First-principles data

Formula, Space group, System, Theory, Remark, Result, lab value
KCdInCl6, "P312, No. 149", -, PET-MAD-S 1.6+D3(BJ) (machine-learned potential), without LO-TO splitting, top zone-centre optical mode 276 1/cm, -
SrO2 (strontium peroxide), "Pnma, No. 62", -0.8% biaxial strain in the (001) plane, HSE06 hybrid DFT, -, theoretical E_g 4.35 eV, -
BaMg2Au2, "I4/mmm, No. 139", -0.75% uniaxial strain along [001], r2SCAN meta-GGA, -, volume 25.1 Å³/atom, -
thoreaulite (Ta2SnO6), -, at 10 GPa, WC, -, theoretical minimum direct band gap 2.052 eV, -
cubic double perovskite barium iron molybdate, -, "-2.4% biaxial strain in the (110) plane, other dimensions held", r2SCAN meta-GGA, -, net spin moment 0.40 μ_B/atom, "unstrained Ba2FeMoO6 (Fm-3m): saturation moment per atom 0.36 μB (powder, SQUID magnetometry)"
Mn8Co10NiPd, "I4/mmm, No. 139", -, MACE-MPA-0 (machine-learned potential), -, volume 11.9 Å³/atom, -
Sc2FeVO6, R3, -, vdW-DF-C09, -, net spin moment 0.55 μ_B/atom, -
TiIn7, "Fm-3m, No. 225", -, r2SCAN meta-GGA, -, average DOS within approximately ±0.2 eV of the Fermi level 0.666 states/eV per atom, -
TiCo2NiSi5, "P3m1, No. 156", +1.6% uniaxial strain along [11-20], DFT (PBEsol), -, optical reflectivity at a wavelength of 589 nm 49.26 %; index of refraction at 589 nm 4.212; Im(ñ) at 589 nm 2.458; index of refraction at 193 nm 1.638; Im(ñ) at 193 nm 2.740, -
BaYAgSe3, "Cmcm, No. 63", "+2% biaxial strain in the (001) plane, other dimensions held", DFT (PBEsol), -, ΔE vs. the undeformed cell 6.875 meV atom⁻¹; average in-plane stress (σ_xx + σ_yy)/2 (tensile > 0) 2.195 GPa, -
SrZrIrAl, "F-43m, No. 216", -, HSEsol, -, electron effective mass m* 0.26 m_e, -
Fe5Co2, "C2/m, No. 12", -, DFT (PBEsol), -, volume 11.0 Å³/atom, -
C8H6N2O2S4, "P-1, No. 2", -, r2SCAN+D4, -, ΔH_f -0.20 eV/atom, -
ordered Hf0.5Zr0.5OSe, "Pmm2, No. 25", at 2 GPa, HSE06@PBE, -, theoretical E_g 1.81 eV, -
ordered AgIn0.5Ga0.5O2, "P-3m1, No. 164", -, r2SCAN meta-GGA, -, absorption edge at α = 10 μm⁻¹ 3.424 eV; optical reflectivity at a wavelength of 589 nm 17.67 %; index of refraction at 589 nm 2.450; Im(ñ) at 589 nm 0.006; index of refraction at 193 nm 1.303; Im(ñ) at 193 nm 0.823, -
WSbBi, "C2/m, No. 12", -, r2SCAN+rVV10, -, volume 25.5 Å³/atom, -
CaCd2S3, "C2/m, No. 12", on the lattice of CaMg2S3, HSE12, -, electron effective mass m* 0.41 m_e, -
CsNa2TaSe3O, Cm, -, SevenNet-0+D3(BJ) (machine-learned potential), -, bulk elastic modulus 17 GPa, -
GaB2Sb3, "Imm2, No. 44", -, HSE06 hybrid DFT, -, ΔH_f 0.23 eV/atom, -
T-phase bismuth ferrite, -, "+2.4% uniaxial strain along [110], other dimensions held", r2SCAN+rVV10, -, max. atomic spin moment m_s 3.946 Bohr magnetons; ΔE vs. the undeformed cell 5.215 meV atom⁻¹; longitudinal stress in uniaxial tension (+) or compression (−) 5.673 GPa, unstrained BiFeO3 (R3c): ordered moment 3.75 μB (for Fe)
Mn2Ni3, "R-3m, No. 166", -2.4% biaxial strain in the (10-10) plane, DFT (PBEsol), -, volume 10.0 Å³/atom, -
AuNbN2, "R-3m, No. 166", -, DFT (PBEsol), -, Voigt–Reuss–Hill shear modulus 70.44 GPa; Young's modulus (Voigt–Reuss–Hill average) 190.6 GPa; elastic stiffness coefficient c11 343.8 GPa; elastic stiffness coefficient c12 102.3 GPa; elastic stiffness coefficient c13 143.4 GPa; elastic stiffness coefficient c33 526.0 GPa, -
Sc2MnRh3, "P-3m1, No. 164", -, DFT (PBEsol), -, volume 15.2 Å³/atom, -
MgAg2GeSe4, "P1, No. 1", -, PET-MAD-S 1.6 (machine-learned potential), -, bulk elastic modulus 47 GPa, -
MnNbGaC, P-6m2, -, HSEsol, -, net spin moment 0.78 μ_B/atom, -
Hf2OsAl3, P63/mmc, -, MACE-MPA-0 (machine-learned potential), -, ΔH_f -0.57 eV/atom, -
CaTl2MoWO8, "R3m, No. 160", -, GAM, -, electron effective mass m* 1.95 m_e, -
Au2Ag2Ga, "P4/mbm, No. 127", -2% uniaxial strain along [110], DFT (PBEsol), -, volume 17.9 Å³/atom, -
WC-type ruthenium monoboride, -, at 6 GPa, DFT (PBEsol), -, average DOS within approximately ±0.2 eV of the Fermi level 0.261 states/eV per atom; avg. Fermi velocity v_F 6.887 10⁵ m/s, -
Ba2ZnF6, "I4/mmm, No. 139", -2% biaxial strain in the (110) plane, HSE06 hybrid DFT, -, theoretical E_g 7.21 eV, -
ordered Zr0.5Ti0.5SeHBr, "R3m, No. 160", -, PET-OMat-S+D3(BJ) (machine-learned potential), -, volume 17.5 Å³/atom, -
Sn3Bi2Se3Te3, C2/m, +1% biaxial strain in the (010) plane, EV93, -, average DOS within approximately ±0.4 eV of the Fermi level 0.289 states/eV per atom, -